We ran PBEsol on Ba₂TiVS₆ [P3̄m1, trigonal] (remark: doubtful) and found that its density of states within about 0.2 eV of the Fermi energy is 0.335 states/eV per atom.
When Y2AgO4 [I4/mmm] (at 16 GPa) is calculated with PBEsol (remark: doubtful), the density of states within about 0.2 eV of the Fermi energy is 0.070 states/eV per atom.
When TiW [Pm3̄m, cubic] (+1.2% uniaxial deformation along [111]) is calculated with PBE, the density of states within about 0.2 eV of the Fermi energy is 1.693 states/eV per atom, the ⟨vF⟩ is 4.397 10⁵ m/s, the energy difference ΔE with respect to the unstrained lattice is 1.099 meV per atom and the uniaxial stress σ (positive in tension) is 1.845 GPa.
When CaOsO₂Se [P4/mmm, tetragonal] (pressure: 9 GPa) is calculated with LDA (remark: doubtful), the density of states within about 0.2 eV of the Fermi energy is 0.400 states/eV per atom.
We ran PBE on TiCu [R3̄m, rhombohedral] and found that its density of states within about 0.2 eV of the Fermi energy is 1.084 states/eV per atom and its ⟨vF⟩ is 3.448 10⁵ m/s.
When YFeSi [P4/nmm] is calculated with PBEsol, the density of states within about 0.2 eV of the Fermi energy is 0.915 states/eV per atom.
When D03 Fe₃Ga is calculated with RPBE, the density of states within about 0.2 eV of the Fermi energy is 0.866 states/eV per atom, the ⟨vF⟩ is 2.746 10⁵ m/s, the spin polarization near EF is -44.72 % and the maximum atom-resolved spin moment is 2.438 μ_B. As measured, it has an ordered moment of 2.5 μB (for Fe).
We ran r2SCAN on HfFe₂ [Fd3̄m, cubic] (FM state) and found that its density of states within about 0.2 eV of the Fermi energy is 0.488 states/eV per atom, its spin polarization near EF is 2.51 % and its maximum atom-resolved spin moment is 2.232 μ_B.
We ran PBE on a sheet of ZrSnSe₄ and found that its density of states within about 0.2 eV of the Fermi energy is 0.224 states/eV per atom.
When rock-salt ScN [Fm3̄m, cubic] is calculated with LDA, the density of states within about 0.2 eV of the Fermi energy is 0.031 states/eV per atom, the VRH shear modulus G is 172.2 GPa, the Young's modulus E in the Hill approximation is 409.9 GPa, the C11 is 445.9 GPa, the C12 is 108.0 GPa and the C44 is 174.4 GPa.
When CSi₃ [P3m1, trigonal] is calculated with AM05, the density of states within about 0.2 eV of the Fermi energy is 0.236 states/eV per atom and the ⟨vF⟩ is 5.646 10⁵ m/s.
We ran WC on TiSi [Cmmm] (+2% uniaxial strain along [010], other dimensions held) and found that its density of states within about 0.2 eV of the Fermi energy is 0.621 states/eV per atom.
When Ca2Y2CP2 [P-6m2] is calculated with r2SCAN (remark: doubtful), the density of states within about 0.2 eV of the Fermi energy is 0.065 states/eV per atom.
When Si3C2Sn [P3m1] (at 2 GPa) is calculated with LDA, the density of states within about 0.2 eV of the Fermi energy is 0.294 states/eV per atom.
We ran PBEsol on FePdB [Ima2, orthorhombic] and found that its density of states within about 0.2 eV of the Fermi energy is 0.674 states/eV per atom, its spin polarization near EF is -43.06 % and its maximum atom-resolved spin moment is 2.282 μ_B.
When B2 WMo [Pm-3m] is calculated with MS2, the density of states within about 0.2 eV of the Fermi energy is 0.491 states/eV per atom and the ⟨vF⟩ is 6.324 10⁵ m/s.
When hexagonal MoP (pressure: 5 GPa) is calculated with rSCAN, the density of states within about 0.2 eV of the Fermi energy is 0.364 states/eV per atom and the ⟨vF⟩ is 6.506 10⁵ m/s.
We ran WC on LiDyPCl [R3m] and found that its density of states within about 0.2 eV of the Fermi energy is 3.688 states/eV per atom, its ⟨vF⟩ is 0.135 10⁵ m/s, its spin polarization near EF is -99.97 % and its maximum atom-resolved spin moment is 4.810 μ_B.
When AlB3N2P2 [P3m1] (at 1 GPa) is calculated with PBE, the density of states within about 0.2 eV of the Fermi energy is 0.159 states/eV per atom.
We ran PBEsol on GaSbP₆ [R3m, rhombohedral] (+2% equibiaxial strain in (0001), other strain components zero) and found that its density of states within about 0.2 eV of the Fermi energy is 0.196 states/eV per atom, its energy difference ΔE with respect to the unstrained lattice is 7.737 meV per atom and its average in-plane stress (tensile positive) is 3.241 GPa.
When Ga3BP3Sb [Pmm2] is calculated with LDA (remark: doubtful), the density of states within about 0.2 eV of the Fermi energy is 0.060 states/eV per atom.
When Li₃Ge₂ [P4/mbm, tetragonal] is calculated with MS2 (remark: doubtful), the density of states within about 0.2 eV of the Fermi energy is 0.281 states/eV per atom.
We ran TPSS on CrN [P6̄m2, hexagonal] (ε_biax = -1.2% in the (112̄0) plane) and found that its density of states within about 0.2 eV of the Fermi energy is 0.723 states/eV per atom and its ⟨vF⟩ is 3.311 10⁵ m/s.
We ran r2SCAN on GaNbZr₂H₆ [Amm2, orthorhombic] (pressure: 1.5 GPa) and found that its density of states within about 0.2 eV of the Fermi energy is 0.352 states/eV per atom.
We ran PBE on Co₂NiSn₂S₂ [C2/m, monoclinic] (ε_biax = -2.25% in the (001) plane) and found that its density of states within about 0.2 eV of the Fermi energy is 0.679 states/eV per atom, its spin polarization near EF is 0.82 %, its maximum atom-resolved spin moment is 0.391 μ_B, its energy difference ΔE with respect to the unstrained lattice is 8.044 meV per atom and its average in-plane stress (tensile positive) is -3.459 GPa.
When Au2SiP2 [Cmcm] is calculated with PBE, the density of states within about 0.2 eV of the Fermi energy is 0.331 states/eV per atom.
We ran PBEsol on BiRuFe₂O₆ [R3, rhombohedral] (ε_biax = +1% in the (0001) plane) (remark: doubtful) and found that its density of states within about 0.2 eV of the Fermi energy is 0.537 states/eV per atom, its spin polarization near EF is -81.07 %, its maximum atom-resolved spin moment is 3.557 μ_B, its energy difference ΔE with respect to the unstrained lattice is 1.414 meV per atom and its average in-plane stress (tensile positive) is 2.139 GPa.
When a sheet of YCl is calculated with PBEsol+SOC, the density of states within about 0.2 eV of the Fermi energy is 1.554 states/eV per atom.
When Pt₂AuAg [P2/m, monoclinic] (ε_biax = +0.75% in the (001) plane) is calculated with PBE, the density of states within about 0.2 eV of the Fermi energy is 0.543 states/eV per atom, the energy difference ΔE with respect to the unstrained lattice is 1.805 meV per atom and the average in-plane stress (tensile positive) is 2.230 GPa.
When A15 Nb3Ge [Pm-3n] is calculated with PBEsol, the density of states within about 0.2 eV of the Fermi energy is 1.339 states/eV per atom.
We ran PBE on TaSi₃C₂Ge₂ [P3m1, trigonal] and found that its density of states within about 0.2 eV of the Fermi energy is 0.215 states/eV per atom.
When Pd₃Ag₃Sn₂ [Pmm2, orthorhombic] (in the unit cell of Ni₃Ag₃Sn₂) is calculated with PBE, the density of states within about 0.2 eV of the Fermi energy is 0.382 states/eV per atom.